We ran HSE06 on cubic RbCuHgF6 in F-43m, #216 and found that its mean atomic volume is 16 Å3/atom.
When orthorhombic LuAsS in Pnma, #62 is calculated with r2SCAN, the mean atomic volume is 20 Å3/atom.
We ran vdW-DF-cx on orthorhombic PbSbO2I in Cmmm, #65 and found that its mean atomic volume is 21 Å3/atom.
When Li5PtO6 in C2/m is calculated with r2SCAN, the mean atomic volume is 9 Å3/atom.
When hexagonal LiSr3Rh in P63/mmc, #194 is calculated with r2SCAN+rVV10, the mean atomic volume is 38 Å3/atom.
When AuInBr4 in C2/c is calculated with PBE, the mean atomic volume is 37 Å3/atom.
When monoclinic Ca2YNbO6 in P21/c, #14 is calculated with r2SCANh, the mean atomic volume is 13 Å3/atom.
When CaVO3 in P4mm is calculated with r2SCAN+U, the mean atomic volume is 11 Å3/atom.
When cubic HgTe in Pa-3, #205 is calculated with PBE, the mean atomic volume is 33 Å3/atom. Experiment gives HgTe (F-43m) a volume of 33.50 Å³/atom (diffraction).
When monoclinic LiBeF3 in C2/c, #15 is calculated with r2SCAN0, the mean atomic volume is 9 Å3/atom.
We ran r2SCAN on KMnFeAs2 in P42/mmc and found that its mean atomic volume is 23 Å3/atom.
We ran PBE on hexagonal CaPtSi in P63/mmc, #194 and found that its mean atomic volume is 21 Å3/atom.